monoclinic Al5BN3P3 (Cm, no. 8); GGA-PBE; formation energy per atom -0.51 eV per atom
monoclinic PtPd2NiSi4 (Pm, no. 6), under biaxial strain of -2% in the (001) plane; GGA-PBEsol; DOS near EF (about ±0.2 eV) 0.301 states/eV per atom
orthorhombic Pb2HfSnO6 (Pmm2, no. 25), uniaxial strain ε = +1.6% along [100]; HSE06@PBE; calculated bandgap energy 3.48 eV
RuCoB2 (P21/m), on the lattice of FeCoB2; GGA-PBEsol; average nearest-neighbor distance 1.942 Å; mean distance d_avg of the 7 nearest atoms from the Ru site 2.162 Å
rhombohedral AgNO3 (R-3c, no. 167); SCAN; calculated bandgap energy 1.94 eV
SrO (P63/mmc), started as P63/mmc; TPSS; V/N 20.6 Å3/atom [experiment: SrO (Fm-3m): volume 17.18 Å³/atom (diffraction)]
Rb5PH2 (P4/mmm); PBE+D3(BJ); min. optical phonon freq. at Γ (imag. as negative) 36.36 cm-1
CrNbC2 (R-3m); GGA-PBE; V/N 10.0 Å3/atom